DFT results

Task: estimate the PBEsol result for In4GaP2As3 [Imm2] (+3% biaxial strain in the (100) plane).
Answer: V/N 28 Å³/atom

Q: What does PET-OMAD-S (machine-learned potential) give for AgAsO<sub>2</sub> [#99] (at a pressure of 1.5 GPa)?
A: The V/N is 12 Å³/atom.

Task: estimate the PBEsol result for HfSnO<sub>4</sub> [#14] ([001] axis strained uniaxially by +1%).
Answer: V/N 12 Å³/atom

Task: estimate the r²SCAN result for Ca2ZnMoO6 [I4/m].
Answer: V/N 12 Å³/atom

Q: What does PET-MAD-S 1.6 (machine-learned potential) give for HfZrW<sub>2</sub>Mo<sub>2</sub> [#44]?
A: The V/N is 18 Å³/atom.

Q: What does RPBE give for Ni<sub>2</sub>InSb [#31] ([001] axis strained uniaxially by -1.5%)?
A: The V/N is 17 Å³/atom.

Task: estimate the LDA result for rock-salt AlSb [Fm-3m].
Answer: V/N 23 Å³/atom
Experimentally, AlSb (F-43m) has a volume of 28.86 Å³/atom (diffraction).

Task: estimate the r²SCAN result for antifluorite lithium oxide (-1.6% biaxial strain parallel to (111)).
Answer: V/N 8 Å³/atom
In experiments on unstrained Li2O (Fm-3m), the volume is 8.23 Å³/atom (diffraction).

Task: estimate the PBEsol result for HfTiCu<sub>2</sub>Ge<sub>2</sub> [#65].
Answer: V/N 15 Å³/atom

Q: What does rigid-ion Morse (force field) give for Ba<sub>3</sub>ZrTi<sub>2</sub>O<sub>9</sub> [#99] (remark: doubtful)?
A: The V/N is 14 Å³/atom.

Task: estimate the LDA result for YFe<sub>2</sub>CoH<sub>6</sub> [#38].
Answer: V/N 7 Å³/atom

Task: estimate the MEAM (force field) result for TiN (titanium nitride) ([111] axis strained uniaxially by -3.6%).
Answer: V/N 9 Å³/atom
Measurements on unstrained TiN (Fm-3m) find a volume of 9.51 Å³/atom (diffraction).

Q: What does PET-OMat-S (machine-learned potential) give for MgAl<sub>2</sub>CGe [#156] ([0001] axis strained uniaxially by +1.2%)?
A: The V/N is 16 Å³/atom.

Task: estimate the PBEsol result for CeLaFe<sub>2</sub>Ge<sub>2</sub> [#99].
Answer: V/N 19 Å³/atom

Task: estimate the r²SCAN result for 8H-zinc sulfide [#186] (+2.4% biaxial strain parallel to (0001)).
Answer: V/N 20 Å³/atom
Experiment gives unstrained ZnS (8-layer polytype, P63mc) a volume of 19.71 Å³/atom (diffraction).

Q: What does r²SCAN give for B3 magnesium selenide?
A: The V/N is 26 Å³/atom.